YSi<sub>2</sub>TaS<sub>8</sub> in I-4m2; DFT-PBEsol; average volume per atom: 20.9 Å³ per atom
L10 CoPt; r²SCAN+SOC; net spin moment: 1.20 μB/atom [experiment: net moment = 1.2 μB/atom]